Simulation summary

compound; symmetry; method; ΔE_f [eV atom⁻¹]; measured
Ta7C3; P63; DFT (r2SCAN); -0.5; -
Ti₄GeC₅; P3m1, #156; DFT (r2SCAN); -0.5; -
LuTc₂GeC; Cmcm, #63; DFT (r2SCAN); -0.4; -
YB₂C₄; P3₁21, #152; DFT (r2SCAN); -0.3; -
LuMo₂SiC; Cmcm, #63; DFT (r2SCAN); -0.4; -
PaSb; Pm3̄m, #221; r2SCAN+rVV10; -0.6; -
B2 YRh; Pm-3m; DFT (r2SCAN); -0.9; formation enthalpy -152 kJ/mol
LiZr₃O; Pm3̄m, #221; DFT (r2SCAN); -1.0; -